Computed values

[HSE03] ScPtGe (space group Pnma), (0 0 1)-oriented surface, 7.4 Å slab: density of electronic states g(E) within roughly 0.2 eV on either side of the Fermi level = 0.399 states/eV per atom
[PBEsol] HfN (space group P63/mmc), (10-10) surface, 5.4 Å film: surface energy γ = 2.32 J/m^2
[LDA] LiVF4 (space group Cmmm), (1 0 0)-oriented surface, 9.6 Å slab: density of electronic states g(E) within roughly 0.2 eV on either side of the Fermi level = 0.669 states/eV per atom, near-EF spin polarization = 100 %, largest local spin magnetic moment μ_spin = 1.542 Bohr magnetons
[r2SCAN] Cu3AgSi2Se6 (space group P1): avg. distance from Ag to its 4 NNs = 2.605 Å
[r²SCAN+rVV10] Ba2Cu2SSe2 (space group C2/m), lead incorporated on the copper sublattice, substitution level 1/8 (remark: doubtful: it includes the strain energy of another functional's geometry): substitution energy E_sub = 1.13 eV
[HSE06] Y2AgCu4Ga3 (space group C222): density of electronic states g(E) within roughly 0.4 eV on either side of the Fermi level = 0.437 states/eV per atom
[HSE03] Y3N2 (space group R-3m), (11-20)-oriented surface, 3.5 Å slab: work function Φ = 2.92 eV
[r2SCAN] MgCu2In (space group Fm-3m), (1 1 0)-oriented surface, 4.4 Å slab: surface energy γ = 0.89 J/m^2
[HSE06] La2Ti13Se12 (space group P1), middle impurity pair (remark: doubtful: it includes the strain energy of another functional's geometry): energy change ΔE on forming the pair from isolated defects = -1.533 eV
[r2SCAN] double perovskite Sr2AlTaO6 (space group Fm-3m), Zn substituting for Al, 1 in 4: largest local spin magnetic moment μ_spin = 0.178 Bohr magnetons
[HSE06] WP2 (space group C2/m), neutral tungsten self-interstitial, 36 atoms per supercell: density of electronic states g(E) within roughly 0.4 eV on either side of the Fermi level = 0.273 states/eV per atom
[HSE06] Ba2ZrSnO6 (space group P4/mmm), neutral barium vacancy, 30 atoms per supercell: calculated largest gap near EF = 4.317 eV, calculated gap between the highest occupied and lowest unoccupied levels = 0.000 eV, total magnetic moment per cell = 2 Bohr magnetons, largest local spin magnetic moment μ_spin = 0.237 Bohr magnetons; vs observed: undoped BaZr0.5Sn0.5O3 (alloy, Pm-3m): band gap 4.2 eV (UV-vis diffuse reflectance at room temperature)
[HSE06] Ta2WMoP4 (space group P-6m2), (11-20)-oriented surface, 8.1 Å slab: work function Φ = 4.39 eV
[PET-MAD-S 1.6 (machine-learned potential)] Sc3RuGa2Al2Zn (space group Amm2): Voigt–Reuss–Hill shear modulus = 54.82 GPa, polycrystalline Young's modulus (Hill) = 136.2 GPa, highest Γ-point phonon frequency of the simulation cell = 371.1 cm^-1, mixing enthalpy with respect to P-62m Sc3RuGa2Al3 and P-62m Sc3RuGa2Zn3 = -6.350 meV per atom, Hill-averaged Poisson ratio = 0.242, longitudinal acoustic velocity (polycrystalline average) = 5.530 km/s
[r2SCAN] Ni6AuAg3In2 (space group P3m1), neutral silver vacancy (site 2 of 3), 36 atoms per supercell: density of electronic states g(E) within roughly 0.4 eV on either side of the Fermi level = 1.084 states/eV per atom
[HISS+SOC] LiZrRhSn (space group F-43m), (1 1 0)-oriented surface, 9.0 Å slab: calculated energy band gap = 0.27 eV